First-principles data

Se2 Zr1 (No. 166), freestanding sheet, 3L / TASK / EA 4.93 eV [observed: Se2 Zr1 (P-3m1): electron affinity = 5.02 eV ((001) face, photoemission threshold minus known band gap)]
RbZnP (P-6m2), (11-20) surface, 10.1 Å film / r2SCAN / EA 2.03 eV
Br1 O1 Yb1 (No. 129), freestanding sheet, 1-layer-thick film / HSE06+D3(BJ) (remark: 4f levels left out) / EA 2.15 eV
In4PAs3 (Pmn21), (100) surface, 10.7 Å film / HSE06 / EA 3.94 eV
(1 0 1) t-HfO₂ surface, 14.6 Å thin film / r2SCAN+D3(BJ)-ATM / EA 2.27 eV [observed: HfO2 (phase not stated): electron affinity = 2.7 eV]
Hf3Ti2S4Se6 (Cm), sheet, 2 layers / vdW-DF (remark: doubtful) / EA 5.35 eV
In1 Se1 Tl1, (100) slab, film thickness ~11 Å, plane indexed on the ordered lattice, Ag replacing the outermost Tl atoms / HSE06 / EA 3.55 eV
(0 0 1) theta-Al₂O₃ surface, 10.9 Å thin film / r2SCAN / EA 3.27 eV [observed: Al2O3 (phase not stated): electron affinity = 1.92 eV]
α-ZrNCl (No. 59), freestanding sheet, 1-layer-thick film / LDA / EA 4.94 eV
(101̄0) Ag1 Sc1 Se2 surface (No. 164), 6.7 Å thin film / LDA / EA 4.51 eV
Mo2 O11 Ta1 V1 (No. 160), freestanding sheet, 2L / TASK (remark: doubtful) / EA 7.78 eV
Br3 Sc1, selenium substituting for bromine in a sheet, 16.7% Se doping / LDA (remark: doubtful) / EA 6.59 eV
Hg3STe2 (Cmc21), (100) surface, 6.7 Å film / LDA / EA 4.08 eV
ScNb2O6 (P21/c), (001) surface, 11.3 Å film / r2SCAN / EA 4.18 eV
(0 1 0) As1 Li1 S1 Se1 surface (No. 8), 13.2 Å thin film / PBEsol / EA 4.57 eV
InGaAl3Sb5 (Imm2), (010) surface, 4.4 Å film / LDA / EA 4.04 eV